First-principles data

- rock-salt HfN [Fm-3m]: DFT-LDA mean atomic volume 11.1 Å³/atom; vs expt.: volume 11.53 Å³/atom (diffraction)